Computed values

[PET-OMat-S+D3(BJ) (machine-learned potential)] rhombohedral Sb₂SeTe₂ (space group R3m, #160), +2% uniaxial strain along [11-20]: mean atomic volume = 30 Å³/atom [expt.: unstrained Sb2SeTe2 (R-3m): volume = 30.32 Å³/atom (302 K, diffraction)]
[PBE+U] CaNiC2O6 (space group R-3): mean atomic volume = 11 Å³/atom
[PET-MAD-S 1.6 (machine-learned potential)] orthorhombic Ga₃NAs₂ (space group Imm2, #44): mean atomic volume = 18 Å³/atom
[DFT (PBEsol)] orthorhombic WMoFeB₂ (space group Cmmm, #65): mean atomic volume = 10 Å³/atom
[SevenNet-0+D3(BJ) (machine-learned potential)] tetragonal MgZnF₄ (space group P4̄2₁m, #113), +1% biaxial strain in the (001) plane: mean atomic volume = 12 Å³/atom
[PET-MAD-S 1.6 (machine-learned potential)] monoclinic Ti₂VMoN₄ (space group Cm, #8), +2.4% biaxial strain in the (010) plane: mean atomic volume = 10 Å³/atom
[DFT-LDA] orthorhombic Al₂NP (space group Amm2, #38): mean atomic volume = 16 Å³/atom
[DFT (PBE)] hexagonal CrFeNi₂P₂ (space group P6̄2m, #189), +3% biaxial strain in the (0001) plane: mean atomic volume = 12 Å³/atom
[DFT (PBEsol)] orthorhombic SnSi₂O₆ (space group C222, #21), +0.8% biaxial strain in the (001) plane: mean atomic volume = 16 Å³/atom
[PET-OMat-S (machine-learned potential)] TiVW2N2 (space group C2221): mean atomic volume = 12 Å³/atom
[r2SCAN meta-GGA] rhombohedral Y₂Sc₅N₇ (space group R3̄m, #166): mean atomic volume = 12 Å³/atom
[revPBE] orthorhombic SrBaTi₂O₆ (space group Amm2, #38): mean atomic volume = 13 Å³/atom
[r2SCAN meta-GGA] ZrTiO4 (space group P21/m) (remark: doubtful: the cell's symmetry or starting geometry may have kept it from a lower structure): mean atomic volume = 11 Å³/atom
[PET-OMat-S+D3(BJ) (machine-learned potential)] monoclinic Cd₆ZnSTe₆ (space group Cm, #8): mean atomic volume = 32 Å³/atom
[r2SCAN meta-GGA] ZrNbN2 (space group P-6m2), -1.5% biaxial strain in the (0001) plane: mean atomic volume = 11 Å³/atom
[PBE+D3] monoclinic NaH₄GaO₄ (space group P2/m, #10): mean atomic volume = 9 Å³/atom